Simulation summary

Ba₂YNbO₆ (space group #225) (on the lattice of Ba2ScNbO6) was studied in PET-OMat-S (machine-learned potential), where its lowest optical-branch frequency at the BZ center (negative for an imaginary mode) equals -106.8 1/cm.

Within PBE+D3(BJ), W₃MoS₈ (space group #25) (-1.5% biaxial strain in the (010) plane) is found to have a d_max from W to its first coordination shell of 2.398 Å and a lattice strain Δd/d0 of the (010) planes of 0.508 %.

Within GGA-PBE, cubic Ba₂BiSbO₆ (-1% uniaxial strain along [111]) is found to have a unit-cell edge length a of 8.664 Å, a volumetric mass density of 7.164 g/cm³, an average nearest-neighbor distance of 2.251 Å, a min. Sb–1NN distance of 2.019 Å, a d_max from Sb to its first coordination shell of 2.019 Å and a mean transverse strain ε_trans of 0.328 %. As measured, unstrained Ba2BiSbO6 (Fm-3m) has a = 8.579 Å (diffraction).

ZnSe (space group #181) was studied in DFT-LDA (remark: doubtful), where its directionally averaged hole effective mass (harmonic mean) equals 0.368 m_e. In the lab, ZnSe (F-43m) shows a hole mass of 0.6 m_e (density-of-states).

Within GGA-PBEsol, AlB₂ (space group #191) is found to have a lowest optical-branch frequency at the BZ center (negative for an imaginary mode) of 300.6 1/cm.

WSiC₂ (space group #156) (+2.25% biaxial strain in the (0001) plane) was studied in PET-OMat-S (machine-learned potential), where its strain energy Es equals 14.63 meV per atom and its average in-plane normal stress (+ tensile, − compressive) equals 7.766 GPa.

Ni₃Cd₃S₄ (space group #6) was studied in GGA-PBEsol (remark: doubtful), where its density of states N(E) averaged over approximately EF ± 0.2 eV equals 0.282 states/eV per atom.

Within GGA-PBEsol, Ga₂NP (space group #164) (at 1.5 GPa) is found to have a density of states N(E) averaged over approximately EF ± 0.2 eV of 0.299 states/eV per atom.

Within r²SCAN, LiInPI (space group #160) is found to have a me* of 0.41 m_e.

NaLiP₂Se₄ (space group #8) was studied in PET-OMat-S (machine-learned potential), where its heat of formation equals -0.5 eV atom⁻¹.

Within GGA-PBEsol, HfTiV2O8 (space group Cmm2) is found to have a heat of formation of -2.9 eV atom⁻¹.

Al₄SbAs₃ (space group #156) (on the lattice of Ga4SbAs3) was studied in PBE0, where its theoretical minimum direct energy gap equals 2.075 eV.